crystal & space group & case & measured & theory & remark & result \\
\hline
hexagonal VW$_{3}$Se$_{8}$ & P$\bar{6}$m2, no. 187 & - & - & HSE06+D3(BJ) & - & net magnetization 0.08 μB per atom \\
rhombohedral AlCsS$_{2}$ & R$\bar{3}$m, no. 166 & - & - & AK13 & - & computed band gap 3.58 eV \\
orthorhombic WV$_{2}$Ti & Immm, no. 71 & biaxially strained by -3% in the (100) plane & - & HSE & - & cell volume per atom 14.2 Å^3/atom \\
monoclinic WSrBa$_{2}$O$_{6}$ & C2/m, no. 12 & - & - & GW (G₀W₀@r²SCAN) & - & computed band gap 4.54 eV \\
orthorhombic W$_{6}$VTaS$_{12}$Se$_{4}$ & Imm2, no. 44 & - & - & r²SCAN+D3(BJ) & - & N(E) within ~0.4 eV of E$_{F}$ 0.072 states/eV per atom; spin polarization near the Fermi level -12.98 %; largest on-site spin moment 1.381 μ_B \\
monoclinic C$_{6}$H$_{8}$Cl$_{2}$N$_{2}$Pt & P2/c, no. 13 & - & - & rVV10 & - & effective mass of electrons 1.51 m_e \\
Mg4Mo2N & I4/mmm & - & - & GGA-PBEsol & without LO-TO splitting & ω$_{max}$(Γ) 968 cm^-1 \\
hexagonal GaSe & P6$_{3}$/mmc, no. 194 & - & GaSe (phase not stated): formation enthalpy = -146.4 kJ/mol, or -0.7587 eV/atom (298 K) & GGA-PBEsol & - & E$_{f}$ -0.31 eV per atom \\
AlB2-type YB2 & P6/mmm & - & volume = 12.12 Å³/atom (diffraction) & HSE & - & cell volume per atom 12.0 Å^3/atom \\
CsCl-type AuTi & - & at a pressure of 5 GPa & - & PBEsol+DMFT & - & long-time d-shell moment in the paramagnet (maximum over sites) 0.572 μ_B; maximum short-time (τ = 0) d-shell moment 1.739 μ_B; quasiparticle mass enhancement 1.490 \\
SmS2 & P21/c & - & SmS2 (cubic): density = 5.66 g/cm³ & GGA-PBEsol & - & density 5.860 g/cm³; mean nearest-neighbour distance 2.556 Å; a 7.991 Å; lattice constant b 3.926 Å; c 7.749 Å; lattice parameter β (conventional cell) 90.16 deg \\
CsPbBr3 & P4/mbm & +1.2% biaxial strain in the (001) plane & unstrained CsPbBr3 (orthorhombic, Pnma): density = 4.86 g/cm³ & HSE & - & a 8.371 Å; c 5.998 Å; density 4.581 g/cm³; mean nearest-neighbour distance 3.169 Å; shortest bond length from Br to its first coordination sphere 2.999 Å; longest Br bond length in the first coordination shell 3.029 Å \\
tetragonal InPd$_{4}$Mn$_{3}$ & I4/mmm, no. 139 & at a pressure of 4 GPa & - & PBEsol+DMFT & not the ground state & long-time d-shell moment in the paramagnet (maximum over sites) 3.916 μ_B; maximum short-time (τ = 0) d-shell moment 4.005 μ_B \\
MnZnCd2In3 & C2/m & - & - & r²SCAN & doubtful & N(E) within ~0.2 eV of E$_{F}$ 0.383 states/eV per atom \\
Pt6AgAu & P4/mmm & - & - & LDA & - & cell volume per atom 15.1 Å^3/atom \\
tetragonal Al$_{4}$Li$_{3}$La$_{2}$Mg & P$\bar{4}$m2, no. 115 & lattice parameters set to MgLa$_{2}$Zn$_{3}$Al$_{4}$ values & - & HSE & - & N(E) within ~0.2 eV of E$_{F}$ 0.651 states/eV per atom \\